Task: estimate the r²SCAN result for tetragonal lead hafnium titanium oxide Pb2HfTiO6 in I4mm (-2% (100) biaxial strain).
Answer: me* 0.50 mₑ

Task: estimate the PBE+D3(BJ) result for hexagonal indium gallium selenide InGaSe2 in P-6m2.
Answer: enthalpy of formation -0.5 eV/atom

Task: estimate the GGA-PBEsol result for In6Sn in C2/m (+0.75% biaxial strain in the (001) plane) (remark: doubtful: the k-mesh, or the interpolation on it, may be too coarse).
Answer: electronic density of states near the Fermi level (within about 0.2 eV) 0.442 states/eV per atom

Q: What does r²SCAN give for cubic tin silicide SnSi2 in Fm-3m?
A: The electronic density of states near the Fermi level (within about 0.2 eV) is 0.547 states/eV per atom, the average electron speed at the Fermi level is 11.88 10⁵ m/s and the energy relative to the Cm phase is 743.6 meV per atom.

Q: What does GLLB-SC give for β-Ge3N4 in P63/m (+2.25% uniaxial strain along [1-100])?
A: The me* is 0.25 mₑ.

Task: estimate the HSE06@PBE result for monoclinic NaRbH4N2 in Pm (at p = 3 GPa).
Answer: computed direct band gap 3.233 eV

Q: What does GGA-PBE give for spinel In2CdO4 in Fd-3m (+1.6% (001) biaxial strain)?
A: The V/N is 15 Å³/atom.
Experimentally, unstrained In2CdO4 (Fd-3m) has a volume of 13.75 Å³/atom (diffraction).

Q: What does PET-MAD-S 1.6 (machine-learned potential) give for LiInO2 in P-6m2 (at 4 GPa)?
A: The V/N is 12 Å³/atom.

Task: estimate the GGA-PBE result for trigonal cesium titanium tungsten iodide Cs2TiWI6 in P-3m1.
Answer: enthalpy of formation -0.8 eV/atom

Task: estimate the PBE0 result for Cs6OBr4 in R-3c (-0.75% biaxial strain in the (10-10) plane).
Answer: computed bandgap 3.8 eV

Task: estimate the SevenNet-0 (machine-learned potential) result for Ru2PtNiSi4 in Pm.
Answer: min. optical phonon freq. at Γ (imag. as negative) 80.13 1/cm

Task: estimate the DFT-LDA result for triclinic copper iron vanadium oxide CuFeV4O12 in P-1 (-0.5% [100] uniaxial strain).
Answer: maximum spin magnetic moment on a single atom 3.385 Bohr magnetons, strain energy 0.029 meV per atom and uniaxial tensile stress (negative in compression) -0.237 GPa

Task: estimate the r²SCAN result for H4MnO2BrCl in Cm (remark: doubtful).
Answer: direction-averaged hole mass mh (harmonic mean) 1.870 mₑ

Q: What does PET-OMAD-S (machine-learned potential) give for orthorhombic iridium nickel silicide IrNiSi2 in Pmn21 (+3% biaxial strain in (001), no Poisson relaxation)?
A: The strain energy is 32.37 meV per atom and the avg. in-plane stress (+ = tension) is 12.20 GPa.

Task: estimate the GGA-PBEsol result for rhombohedral intermetallic TiNbRu4Al2 in R-3m (+1% (0001) biaxial strain).
Answer: electronic density of states near the Fermi level (within about 0.2 eV) 0.563 states/eV per atom

Task: estimate the SCAN result for rhombohedral Cd2SeTe in R-3m (remark: doubtful: it includes the strain energy of another functional's geometry).
Answer: enthalpy of formation -0.4 eV/atom

Task: estimate the PET-MAD-S 1.6 (machine-learned potential) result for a sheet of ZnHgBr4 (+1.2% biaxial strain in its plane).
Answer: strain energy 1.791 meV per atom and mean normal membrane stress (tension positive) 0.525 N/m

Task: estimate the MACE-MPA-0 (machine-learned potential) result for monoclinic tungsten molybdenum silicide W3MoSi8 in P2/m.
Answer: B0 294 GPa

Task: estimate the r²SCAN result for trigonal gallium aluminum nitride GaAlN2 in P3m1.
Answer: V/N 11 Å³/atom

Task: estimate the r²SCAN result for orthorhombic thallium copper manganese oxide TlCuMnO2 in Pnma.
Answer: magnetic moment per atom 0.0 μ_B/atom

Task: estimate the MACE-MPA-0 (machine-learned potential) result for rhombohedral PbGeO3 in R32.
Answer: elastic stiffness coefficient c44 34.14 GPa, isotropic Poisson ratio (VRH) 0.368, isotropic aggregate VP 4.620 km s⁻¹, polycrystalline transverse sound velocity 2.113 km s⁻¹ and Debye temperature derived from elastic moduli 299.0 K

Q: What does r²SCAN give for D022 Al3Mo (+0.8% [110] uniaxial strain)?
A: The V/N is 15 Å³/atom.
Experiment gives unstrained Al3Mo (Cm) a volume of 15.11 Å³/atom (diffraction).

Q: What does PET-MAD-S 1.6 (machine-learned potential) give for rhombohedral magnesium zinc titanium oxide MgZnTi2O6 in R3 (-0.5% (0001) biaxial strain)?
A: The V/N is 10 Å³/atom.

Task: estimate the GGA-PBEsol result for tetragonal potassium magnesium phosphide KMgP in P4/nmm.
Answer: theoretical density 2.137 g/cm^3, average distance from each atom to its closest neighbor 2.875 Å, lattice constant a 4.419 Å, c-axis length 7.509 Å and average P-site bond length (4 nearest neighbors) 2.624 Å
Experiment gives it a = 4.446, c = 7.544 Å.

Q: What does HSEsol give for orthorhombic titanium ruthenium niobium oxide TiRu2NbO8 in Cmmm?
A: The maximum spin magnetic moment on a single atom is 0.943 Bohr magnetons.

Q: What does DFT-LDA give for monoclinic Zr2Hf2Se5Te3 in Pm?
A: The electronic density of states near the Fermi level (within about 0.4 eV) is 0.242 states/eV per atom.

Task: estimate the PET-OMAD-S (machine-learned potential) result for orthorhombic TiHfCSi in Pmn21 (+2.4% biaxial strain in (001), no Poisson relaxation).
Answer: strain energy 19.29 meV per atom and avg. in-plane stress (+ = tension) 9.099 GPa

Q: What does SCAN give for orthorhombic lithium carbide LiC in Immm (+4.5% (001) biaxial strain)?
A: The strain energy is 16.56 meV per atom and the avg. in-plane stress (+ = tension) is 4.960 GPa.

Q: What does PET-OMAD-S (machine-learned potential) give for tetragonal indium lithium oxide InLiO in P4/mmm (+4.5% (110) biaxial strain) (remark: without LO-TO splitting)?
A: The highest phonon wavenumber at q = 0 (without LO–TO splitting) is 453 1/cm.

Task: estimate the GGA-PBEsol result for HfTa2ZrSi4 in Pmm2.
Answer: V/N 17 Å³/atom

Task: estimate the GGA-PBEsol result for cubic intermetallic LiRhIn2 in Fm-3m.
Answer: elastic stiffness coefficient c44 72.36 GPa, isotropic Poisson ratio (VRH) 0.322, isotropic aggregate VP 4.356 km s⁻¹, polycrystalline transverse sound velocity 2.232 km s⁻¹ and Debye temperature derived from elastic moduli 291.8 K

Q: What does mBJ give for GeSiO4 in P2 (-1.5% uniaxial strain along [001], other dimensions held) (remark: doubtful)?
A: The direction-averaged hole mass mh (harmonic mean) is 5.629 mₑ.